DFT-PBEsol predicts that rhombohedral Al$_{5}$N$_{2}$P$_{3}$ (R3m) (-2.4% uniaxial strain along [11-20]) (remark: without LO-TO splitting) has a maximum zone-center phonon frequency (no LO-TO splitting) of 692 cm^-1.
SOGGA gives chalcopyrite zinc tin antimonide (-3% uniaxial strain along [110], other dimensions held) (remark: without LO-TO splitting) a maximum zone-center phonon frequency (no LO-TO splitting) of 221 cm^-1.
DFT-HSE06 predicts that chalcopyrite AgGaS2 (I-42d) (remark: without LO-TO splitting) has a maximum zone-center phonon frequency (no LO-TO splitting) of 361 cm^-1. Experiment gives it a highest zone-centre phonon of 368.3 cm⁻¹ (E(TO) mode).
MACE-MPA-0 (machine-learned potential) gives cubic Mg$_{6}$SnO$_{8}$ (Fm$\bar{3}$m) (remark: without LO-TO splitting) a maximum zone-center phonon frequency (no LO-TO splitting) of 615 cm^-1.
DFT-PBEsol predicts that trigonal Mg$_{2}$Rh (P$\bar{3}$m1) (remark: without LO-TO splitting) has a maximum zone-center phonon frequency (no LO-TO splitting) of 371 cm^-1.
DFT-PBEsol predicts that rhombohedral BaAlGaB$_{2}$O$_{7}$ (R3) (-1.2% uniaxial strain along [11-20]) (remark: without LO-TO splitting) has a maximum zone-center phonon frequency (no LO-TO splitting) of 1285 cm^-1.
rigid-ion Morse (force field) predicts that tetragonal Zn$_{2}$SiO$_{4}$ (zinc silicate) (I$\bar{4}$2m) (remark: without LO-TO splitting) has a maximum zone-center phonon frequency (no LO-TO splitting) of 879 cm^-1.
DFT-PBEsol gives VIr2Ni2 (C2/m) (remark: without LO-TO splitting) a maximum zone-center phonon frequency (no LO-TO splitting) of 238 cm^-1.
MACE-MPA-0 (machine-learned potential) gives cubic PdCu$_{4}$Sb (F$\bar{4}$3m) (at 12 GPa) (remark: without LO-TO splitting) a maximum zone-center phonon frequency (no LO-TO splitting) of 350 cm^-1.
DFT-HSE06 gives NiAs-type aluminum phosphide (P6$_{3}$/mmc) (at 8 GPa) (remark: without LO-TO splitting) a maximum zone-center phonon frequency (no LO-TO splitting) of 493 cm^-1.
PET-OMat-S+D3(BJ) (machine-learned potential) predicts that trigonal Sr$_{2}$SCl$_{2}$ (P$\bar{3}$m1) (remark: without LO-TO splitting) has a maximum zone-center phonon frequency (no LO-TO splitting) of 224 cm^-1.
vdW-DF3-opt2 gives SrMg6In2 (P4/mmm) (remark: without LO-TO splitting) a maximum zone-center phonon frequency (no LO-TO splitting) of 237 cm^-1.
MACE-MPA-0+D3(BJ) (machine-learned potential) predicts that monoclinic SrGa$_{4}$O$_{7}$ (C2/c) (-0.8% uniaxial strain along [001]) (remark: without LO-TO splitting) has a maximum zone-center phonon frequency (no LO-TO splitting) of 767 cm^-1.
DFT-r2SCAN predicts that tetragonal Ba$_{10}$CaLa (I4/mmm) (+2% biaxial strain in the (100) plane, other dimensions held) (remark: without LO-TO splitting) has a maximum zone-center phonon frequency (no LO-TO splitting) of 106 cm^-1.
DFT-r2SCAN predicts that CdHgS2 (I-42d) (remark: without LO-TO splitting) has a maximum zone-center phonon frequency (no LO-TO splitting) of 283 cm^-1.
PET-OMat-S (machine-learned potential) gives rhombohedral TiMo$_{4}$ (R$\bar{3}$m) (remark: without LO-TO splitting) a maximum zone-center phonon frequency (no LO-TO splitting) of 270 cm^-1.